Computed values

At the PBE level, orthorhombic CoPtPdNi [Pmmm, #47] shows a magnetic moment of 0.89 μB/atom.

At the PET-OMat-S (machine-learned potential) level, orthorhombic YNiIr [Pma2, #28] (periodic 2/2 multilayer) shows a bulk modulus B_0 of 151 GPa.

Measurements on LiTaO3 (R3c) find a volume of 10.56 Å³/atom (diffraction). According to AM05, LiNbO3-type lithium tantalate has an atomic volume of 10.6 Å^3/atom.

According to HSE06, a sheet of InGaSe2 (two layers, parallel, Se over a hollow) (remark: doubtful) has an IP of 6.14 eV.

At the r2SCAN+rVV10 level, a sheet of carbon (remark: doubtful) shows an electron work function of 4.28 eV.

At the LDA level, a sheet of GeGaSbTe4 (180°-twisted bilayer, Te-on-Ga stacking) shows an electronic density of states near the Fermi level (within about 0.2 eV) of 0.664 states/eV per atom.

According to LDA, rhombohedral Li4GaBSb2 [R-3m, #166] (periodic 2/2 multilayer) has an electronic density of states near the Fermi level (within about 0.4 eV) of 0.221 states/eV per atom.

According to PET-OMat-S (machine-learned potential), orthorhombic SrGaSi [Pmma, #51] (periodic 1/1 multilayer) has a modulus of rigidity (Hill average) of 33.83 GPa, a Young's modulus (Voigt–Reuss–Hill average) of 82.27 GPa, an isotropic Poisson ratio (VRH) of 0.216, a speed of sound (longitudinal, polycrystalline) of 4.685 km s⁻¹, a v_t (polycrystal) of 2.820 km s⁻¹ and a Debye characteristic temperature from elastic data of 321.3 K.

At the rVV10 level, hexagonal ordered W0.5Mo0.5Se2 [P-6m2, #187] shows a bulk modulus B_0 of 51 GPa.

At the r2SCAN level, monoclinic NaAgIn2Se4 [Pc, #7] (periodic 2/2 multilayer) shows an average electron effective mass of 0.13 m_e.

At the PBE level, HfTiN2 [C2/m] shows an electronic density of states near the Fermi level (within about 0.4 eV) of 0.390 states/eV per atom.

According to PBEsol, monoclinic Ni3Sn2Sb2 [Cm, #8] has an average nearest-neighbor distance around Sb (CN = 5) of 2.637 angstrom.